When cubic AgF6LuRb2 [Fm-3m, cubic] is calculated with PET-MAD-S 1.6 (machine-learned potential), the Voigt–Reuss–Hill shear modulus is 14.06 GPa, the aggregate Young's modulus Y (VRH) is 38.23 GPa, the second-order elastic constant C11 is 79.88 GPa, the second-order elastic constant C12 is 27.91 GPa, the second-order elastic constant C44 is 9.09 GPa and the Poisson's ratio (Hill) is 0.359. When rhombohedral Au3SSe3V [R3m, rhombohedral] is calculated with DFT (PBEsol) (remark: doubtful), the static dielectric constant κ is 11.1. We ran r2SCAN+SOC on hexagonal Re2U (+3% uniaxial strain along [0001]) and found that its electronic density of states near the Fermi level (within about 0.4 eV) is 1.676 states/eV per atom. When tetragonal Al2MnV [P4/mmm, tetragonal] (-1.5% biaxial strain in the (001) plane) is calculated with DFT (PBEsol), the electronic density of states near the Fermi level (within about 0.2 eV) is 0.716 states/eV per atom, the mean Fermi velocity ⟨vF⟩ is 3.119 10⁵ m/s, the spin polarization ratio near the Fermi energy is -0.61 %, the maximum spin magnetic moment on a single atom is 2.374 Bohr magnetons, the MAE (positive for easy axis) is 0.070 meV per atom and the magnetocrystalline anisotropy constant K (K > 0 for an easy axis) is 0.842 MJ/m³. When monoclinic AgCuS2 [P2_1/c, monoclinic] is calculated with PBEsol+DMFT, the largest lasting magnetic moment of any d shell in the paramagnetic regime is 0.009 Bohr magnetons, the maximum equal-time d-shell moment is 0.322 Bohr magnetons and the mass enhancement m*/m is 1.001. We ran DFT (r2SCAN) on monoclinic Cu2GeHgSeTe3 [Cm, monoclinic] (-1.2% biaxial strain in the (001) plane) and found that its cell length a is 8.506 Å, its length of lattice vector b is 8.524 Å, its c lattice constant is 7.292 Å, its crystallographic density Dx is 6.621 g/cm^3, its average nearest-neighbour interatomic distance is 2.511 Å and its smallest first-neighbour distance of mercury is 2.742 Å. We ran DFT (r2SCAN) on tetragonal AuMg3Rh4 [P4/mmm, tetragonal] and found that its electronic density of states near the Fermi level (within about 0.2 eV) is 0.980 states/eV per atom. We ran DFT (PBEsol) on tetragonal Ge4MnS5 [I4, tetragonal] (on the lattice of MnGe4Se5) and found that its magnetic moment per atom is 0.50 μB per atom. When Co2HfGe2 [I4/mmm] is calculated with rVV10, the cell volume per atom is 14.9 Å3/atom. When monoclinic GeO2S2Sr2 [C2/m, monoclinic] is calculated with DFT (r2SCAN), the cell volume per atom is 18.5 Å3/atom. When tetragonal Al7MgSr2 [P-4m2, tetragonal] is calculated with DFT (PBEsol), the E_form is -0.21 eV/atom. We ran DFT (PBEsol) on Sr2Cu2SiGe3 [Amm2] and found that its θD from the mean sound velocity is 334.0 K. When C6N4 [P21/c] is calculated with HSE06+D3(BJ), the calculated bandgap is 3.22 eV. We ran DFT (r2SCAN) on monoclinic K3SiTe3 [C2/m, monoclinic] and found that its Voigt–Reuss–Hill shear modulus is 9.73 GPa, its aggregate Young's modulus Y (VRH) is 24.28 GPa, its Poisson's ratio (Hill) is 0.247, its longitudinal wave speed cL in a polycrystal is 2.956 km s⁻¹ and its shear sound speed (polycrystalline) is 1.714 km s⁻¹. We ran rev-vdW-DF2 on hexagonal MoTe2 [P6_3mc, hexagonal] and found that its cell volume per atom is 24.9 Å3/atom. When MoTe2 (P63/mmc) is measured, the volume is 24.96 Å³/atom (diffraction). We ran vdW-DF3-opt2 on hexagonal AsAuSr [P6_3/mmc, hexagonal] (on the lattice of SrAuP) and found that its Voigt–Reuss–Hill shear modulus is 42.45 GPa, its aggregate Young's modulus Y (VRH) is 109.5 GPa, its second-order elastic constant C11 is 196.2 GPa, its second-order elastic constant C12 is 101.8 GPa, its second-order elastic constant C13 is 42.13 GPa and its second-order elastic constant C33 is 95.66 GPa.